* Co2GeZr (space group Fm-3m, #225), double counting: fixed, kelvin: 600: PBEsol+DMFT at 600 K with a fixed double counting, paramagnetic PM-state E_gap (DMFT) 0.0 eV, ratio of the DMFT effective mass to the band mass 2.1, γ_DMFT per f.u. 28.3 mJ/(mol K²), largest persistent on-site moment along one axis in the paramagnetic DMFT solution 0.6 μ_B, maximum root-mean-square z component of the instantaneous local moment in DMFT 1.45 μ_B
* CdMn6O8 (space group Fm-3m, #225), double counting: following, kelvin: 600: PBEsol+DMFT at 600 K, paramagnetic PM-state E_gap (DMFT) 0.0 eV, largest persistent on-site moment along one axis in the paramagnetic DMFT solution 4.6 μ_B, maximum root-mean-square z component of the instantaneous local moment in DMFT 4.61 μ_B
* lanthanum titanium trioxide (space group R-3c, #167), u: 6.0, double counting: following, kelvin: 600: PBEsol+DMFT at 600 K with U = 6 eV, paramagnetic PM-state E_gap (DMFT) 0.0 eV, ratio of the DMFT effective mass to the band mass 3.4, γ_DMFT per f.u. 25.4 mJ/(mol K²), largest persistent on-site moment along one axis in the paramagnetic DMFT solution 0.7 μ_B, maximum root-mean-square z component of the instantaneous local moment in DMFT 1.33 μ_B [experiment: LaTiO3 (Pnma): band gap 0.1 eV (300 K, optical conductivity)]
* FeNbTe2 (space group P3m1, #156), double counting: fixed, kelvin: 600: PBEsol+DMFT at 600 K with a fixed double counting, paramagnetic PM-state E_gap (DMFT) 0.0 eV, ratio of the DMFT effective mass to the band mass 1.8, γ_DMFT per f.u. 21.3 mJ/(mol K²), largest persistent on-site moment along one axis in the paramagnetic DMFT solution 0.8 μ_B, maximum root-mean-square z component of the instantaneous local moment in DMFT 1.87 μ_B